Simulation summary

Cr2Ga2Se3S3 in No. 8 by r²SCAN+rVV10 → electron effective mass 0.83 mₑ
BaHfAs2O8 in No. 147, Ge-on-As substitution, 1 of 6 replaced by WC (remark: doubtful: it includes the strain energy of another functional's geometry) → substitutional energy 0.5 eV
BaFe2Al9 in P6/mmm, neutral Al-on-Fe antisite, 24-atom cell by PBEsol → mean outward relaxation of the nearest neighbours around the defect 0.126 Å, largest displacement magnitude among host-lattice atoms 0.143 Å
Fe3CoPtNi3 in No. 69, Cu-on-Ni substitution (site 1 of 3), 16.7% Cu doping by MS1 (remark: doubtful) → net magnetic moment of the simulation cell (spin only) 25.2 μ_B
Zr5GaCdIn in No. 46 by PBEsol → mean density of states in a window of roughly ±0.4 eV centred on E_F 1.148 states/eV per atom, ΔE_mix vs. I4/mcm Zr5GaCd2 and I4/mcm Zr5GaIn2 -0.990 meV/atom
mitrofanovite Pt3Te4 in R-3m, I substituting for Te (site 2 of 2), 1 in 16 by HSE06+D3(BJ) → mean density of states in a window of roughly ±0.4 eV centred on E_F 0.268 states/eV per atom
Ca2Zn7Al in No. 115 by r²SCAN-L → mean density of states in a window of roughly ±0.4 eV centred on E_F 0.472 states/eV per atom
ZrMo2N3 in No. 193, B-on-N substitution, 16.7% B doping by PBEsol+DMFT → maximum PM-phase persistent d-shell moment 0.093 μ_B, highest instantaneous on-site magnetic moment of the d electrons 1.704 μ_B
Sb3Te2 in No. 166 by LDA → mean density of states in a window of roughly ±0.2 eV centred on E_F 0.547 states/eV per atom
Hf6GaBi2 in No. 189 by LAK → mean density of states in a window of roughly ±0.4 eV centred on E_F 0.340 states/eV per atom
wolframite-type ScNbO4 in P2/c, (010) surface, 11.3 Å film by LDA → calculated bandgap energy 3.6 eV; vs experimental value: bulk ScNbO4 (monoclinic wolframite-type, P2/c): band gap = 4.8 eV (powder, UV-vis diffuse reflectance)
Zr3GeO in No. 63 by HSE06 → calculated bandgap energy 0.0 eV
ZnO in No. 108, Mg-on-Zn substitution, 1 of 16 replaced by GW (G0W0@r²SCAN) → calculated largest E_g near the Fermi energy 2.798 eV, calculated energy of the lowest unoccupied state relative to the highest occupied state 2.798 eV; vs experimental value: undoped ZnO (wurtzite, P63mc): band gap = 3.37 eV (bulk)
FrAlGe in P4/nmm, As substituting for Ge, 1 in 8 by r²SCAN-L → mean density of states in a window of roughly ±0.4 eV centred on E_F 0.140 states/eV per atom
La2IrPt3Si4 in No. 115, neutral La-on-Pt antisite (4-fold site), 40-atom simulation cell, with respect to the elemental phases by r²SCAN+SOC (remark: doubtful: it includes the strain energy of another functional's geometry) → formation energy 3.5 eV
Hf3Zr2SSe9 in No. 8 by HSE12 → calculated bandgap energy 1.3 eV
MgZr3Pt2PdIn2 in No. 8, neutral native Zr interstitial, 27-atom simulation cell, with respect to the elemental phases by r2SCAN → formation energy 3.5 eV
GaPSe4 in P-42c, Te substituting for Se, 1 in 32 by TM (remark: doubtful: it includes the strain energy of another functional's geometry) → substitutional energy 0.4 eV
InAl5N5As in No. 156, Pb-on-In substitution, 1 of 4 replaced by MS-B86bl → mean density of states in a window of roughly ±0.4 eV centred on E_F 0.087 states/eV per atom
Au4MgIn7 in No. 71, two solute atoms near each other by PBEsol → mean density of states in a window of roughly ±0.4 eV centred on E_F 0.327 states/eV per atom, energy of the pair relative to the two isolated defects 0.046 eV
Sc3AgAl3Ge2 in No. 157, neutral Sc-on-Al antisite, supercell size: 27 atoms by HSE06 → mean density of states in a window of roughly ±0.4 eV centred on E_F 0.400 states/eV per atom
InBiS2 in P21/m, (100) surface, 12.5 Å film by r2SCAN → mean density of states in a window of roughly ±0.2 eV centred on E_F 0.111 states/eV per atom
double perovskite La2FeCoO6 in No. 148, (11-20) facet, 8.2 Å thick by HSE06 → surface formation energy 1.0 J/m²
La5Ag2Zn in No. 140, neutral La-on-Ag antisite, 32-atom simulation cell, with respect to the elemental phases by HSE06 (remark: doubtful: it includes the strain energy of another functional's geometry) → formation energy 0.8 eV